With DFT (PBEsol), we obtain for cubic diamond (carbon) a volume of 5.6 Å³/atom. Experiment gives it a volume of 5.67 Å³/atom (diffraction).
Calculations on ZrNbAs (space group I4/mmm) (+0.8% biaxial strain in the (001) plane) with PET-OMAD-S (machine-learned potential) yield a volume of 18.1 Å³/atom.
Calculations on ordered Ta0.75Nb0.25W0.5Mo0.5 (space group I4mm, #107) with WC yield a calculated band gap of 0.00 eV.
Calculations on Ba3 Ga2 O9 W1 (space group P-3m1, #164) with DFT (LDA) (remark: doubtful: it includes the strain energy of another functional's geometry) yield a formation energy of -2.84 eV/atom.
With DD-RSH-CAM, we obtain for 3R-copper aluminum dioxide (-0.8% uniaxial strain along [11-20]) a calculated smallest direct gap of 5.280 eV.
Calculations on As2 Ba1 O11 V2 (space group R-3m, #166) with hybrid DFT (HSE06) yield a density of 4.154 g/cm³, a mean distance to the nearest neighbour of 1.778 Å, a lattice constant a of 5.265 Å, a lattice constant c of 28.23 Å and a mean distance from the V site to its 6 nearest neighbours of 1.846 Å.
With DFT (r2SCAN), we obtain for Ga4B2N4AsP (space group Cm) a lattice constant a of 5.717 Å, a lattice constant b of 9.347 Å, a lattice constant c of 5.716 Å, a density of 5.388 g/cm³, a mean distance to the nearest neighbour of 1.797 Å and a β of the conventional cell of 111.1 °.
With DFT (PBEsol), we obtain for HfScRh2Cu2Si4 (space group C222) a density of states within about 0.4 eV of the Fermi level of 0.527 states/eV per atom, a shear modulus (Hill average) of 62.09 GPa, a Young's modulus (Hill average) of 166.0 GPa, a highest zone-centre vibration of the computed cell of 519.7 cm⁻¹, an energy of mixing from ScRhCuSi2 and HfRhCuSi2 in the I-4m2 structure of 2.587 meV/atom and a Poisson's ratio (Hill average) of 0.337.